{"formula": "scandium vanadium carbide Sc3VC4", "sg": "Immm", "xc": "r2SCAN", "cell volume per atom [Å3/atom]": 11.7}
{"formula": "Ta-Fe-Pd compound TaFePd6", "sg": "P4/mmm", "xc": "r2SCAN", "cell volume per atom [Å3/atom]": 14.8}
{"formula": "lithium samarium erbium selenide Li4SmEr3Se8", "sg": "R-3m", "xc": "r2SCAN", "cell volume per atom [Å3/atom]": 23.0}
{"formula": "magnesium gold phosphide MgAuP", "sg": "P3m1", "xc": "r2SCAN", "cell volume per atom [Å3/atom]": 20.1}
{"formula": "sodium manganese indium selenide Na3Mn2InSe6", "sg": "C2/m", "xc": "r2SCAN", "cell volume per atom [Å3/atom]": 22.4}
{"formula": "Ba(H2PO4)2", "sg": "Pccn", "xc": "r2SCAN", "cell volume per atom [Å3/atom]": 11.5}
{"formula": "FeCr2V3(PO4)6", "sg": "P1", "xc": "r2SCAN+U", "cell volume per atom [Å3/atom]": 11.7}
{"formula": "Ti2NbSn", "sg": "Cmcm", "xc": "r2SCAN", "cell volume per atom [Å3/atom]": 18.0}
{"formula": "rubidium sodium magnesium telluride RbNaMgTe2", "sg": "I-4m2", "xc": "r2SCAN+rVV10", "cell volume per atom [Å3/atom]": 34.2}
{"formula": "Pt-Zn-Al compound Pt2ZnAl2", "sg": "P-3m1", "xc": "r2SCAN", "cell volume per atom [Å3/atom]": 15.9}
{"formula": "USiSe", "sg": "I4/mmm", "xc": "r2SCAN", "cell volume per atom [Å3/atom]": 21.7}
{"formula": "lanthanum silver platinum oxide La2AgPtO6", "sg": "C2/m", "xc": "r2SCAN", "cell volume per atom [Å3/atom]": 13.8}
{"formula": "barium nickel germanide BaNiGe", "sg": "C2/m", "xc": "r2SCAN", "cell volume per atom [Å3/atom]": 25.3, "experimental value": "BaNiGe (Pnma): volume = 25.03 Å³/atom (293 K, diffraction)"}
{"formula": "potassium erbium telluride KErTe2", "sg": "R-3m", "xc": "r2SCAN+rVV10", "cell volume per atom [Å3/atom]": 34.2, "experimental value": "volume = 34.06 Å³/atom (diffraction)"}
{"formula": "cesium plutonium chloride CsPu2Cl6", "sg": "C2/m", "xc": "r2SCAN+U", "cell volume per atom [Å3/atom]": 39.1}
{"formula": "CuZn2TeO6", "sg": "P2_1/c", "xc": "r2SCAN", "cell volume per atom [Å3/atom]": 10.7}
{"formula": "TiMo7", "sg": "P4/mmm", "xc": "r2SCAN", "cell volume per atom [Å3/atom]": 15.6}
{"formula": "hafnium niobium nickel silicide HfNbNiSi2", "sg": "C2/m", "xc": "r2SCAN", "cell volume per atom [Å3/atom]": 14.8}
{"formula": "zirconium niobium tin carbide Zr3NbSn2C2", "sg": "P3m1", "xc": "r2SCAN", "cell volume per atom [Å3/atom]": 17.4}
{"formula": "Pd-Pt-Zn compound PdPt6Zn", "sg": "P4/mmm", "xc": "r2SCAN", "cell volume per atom [Å3/atom]": 15.0}
{"formula": "Nb-Ru-Pd compound Nb2RuPd", "sg": "P4/mmm", "xc": "r2SCAN", "cell volume per atom [Å3/atom]": 16.0}
{"formula": "Mg-Cu-Zn compound MgCu2Zn3", "sg": "Cmcm", "xc": "r2SCAN", "cell volume per atom [Å3/atom]": 15.0}
{"formula": "La2AuN", "sg": "Pnma", "xc": "r2SCAN+rVV10", "cell volume per atom [Å3/atom]": 25.2}
{"formula": "Y-Co-Rh compound YCoRh", "sg": "Imma", "xc": "r2SCAN", "cell volume per atom [Å3/atom]": 16.8}